Calculated properties

At the LDA level, Mg2Hg2SSe3 [P3m1] (-2% (10-10) biaxial strain) shows a calculated E_gap of 0.0 eV.
At the HISS level, ordered MoAs0.5P0.5 [Imm2] (using the Ta2AsP cell parameters) shows a calculated E_gap of 0.0 eV.
According to DSH, rutile SnO2 [P42/mnm] has a calculated E_gap of 4.1 eV. In experiments on SnO2 (P42/mnm), the band gap is 3.47 eV (298 K).
At the HSE level, Cs2SiH6 [Fm-3m] shows a calculated E_gap of 3.4 eV.
According to HISS, ordered Mg0.75Zn0.25Te [P-43m] (+4.5% (111) biaxial strain, out-of-plane dimension fixed) has a calculated E_gap of 2.6 eV.
According to LDA, BaY [P-6m2] has a calculated E_gap of 0.0 eV.
At the r²SCAN level, RbKGaF5 [Pmmm] shows a calculated E_gap of 6.7 eV.
At the HSE level, K2FeGeTe4 [I-42m] (remark: doubtful: the cell isn't fully relaxed) shows a calculated E_gap of 0.9 eV.
According to HSE, In2GaP2As [Cm] has a calculated E_gap of 1.2 eV.
At the HSE level, Pt5AlSi [P4/mmm] shows a calculated E_gap of 0.0 eV.
According to HSE03, Ta2AlC [Cm] has a calculated E_gap of 0.0 eV. In experiments on Ta2AlC (211 MAX phase, P63/mmc), the band gap is 0 eV (a metal, no gap).
At the HSE level, KRbSnCl6 [P3m1] shows a calculated E_gap of 4.0 eV.
At the DD-r2SCANH level, tetragonal SrTiO3 shows a calculated E_gap of 3.8 eV. In experiments on it, the band gap is 3.26 eV (perovskite, single crystal, 3 K, optical absorption).
According to LDA (VWN), TiPt2Se4Te2 [P-3m1] has a calculated E_gap of 0.0 eV.
According to DD-PBE0, wurtzite InP (sheared by +3% between the [11-20] and [0001] axes) has a calculated E_gap of 1.2 eV. In experiments on InP (P63mc), the band gap is 1.42 eV (nanostructure, 300 K, photoluminescence).
At the optB88-vdW level, La2PtTe [R-3m] shows a calculated E_gap of 0.0 eV.
According to HSE, Ti4AuInN2 [P-6m2] has a calculated E_gap of 0.0 eV.
At the OFR2 level, HfIr7 [Fm-3m] shows a calculated E_gap of 0.0 eV.
According to GGA-PBEsol, BaCuSn3 [I4mm] (+1% (100) biaxial strain) has a calculated E_gap of 0.0 eV.
At the LDA level, MgAgGaTe3 [Cm] (remark: doubtful: the gap is so narrow that the bands may be crossed or inverted) shows a calculated E_gap of 0.1 eV.
At the HISS level, Ni3Au3Ag2 [Fmm2] (remark: doubtful: the cell isn't fully relaxed) shows a calculated E_gap of 0.0 eV.
According to PBEsol+SOC, LuAg2In [I4/mmm] has a calculated E_gap of 0.0 eV.
According to HISS+SOC, HfS2 [Pca21] has a calculated E_gap of 2.3 eV. In experiments on HfS2 (C6), the band gap is 1.96 eV (indirect).
According to BEEF-vdW, MgTl2Te4 [R-3m] has a calculated E_gap of 0.0 eV.
At the TM level, Ti4CuAl3 [P4/mmm] shows a calculated E_gap of 0.0 eV.
At the HSE level, GaAl4BP6 [Cm] shows a calculated E_gap of 1.8 eV.
According to HSE, GaVO4 [I-4] has a calculated E_gap of 5.1 eV.
According to HSE, SnSi4Ge2C3 [Cm] has a calculated E_gap of 0.0 eV.
At the HSE level, SrO [P6_3/mmc] shows a calculated E_gap of 3.9 eV. When SrO (Fm-3m) is measured, the band gap is 6.0 eV.
At the HSEsol level, Mg2ZnS3 [P6_3/mcm] (using the Mg2ZnSe3 cell parameters) shows a calculated E_gap of 2.9 eV.
At the HSE level, TaNb3W2Zn2 [I4mm] shows a calculated E_gap of 0.0 eV.
According to r2SCAN+D3(BJ)-ATM, Cs2TiIBr4Cl [I4mm] has a calculated E_gap of 1.3 eV.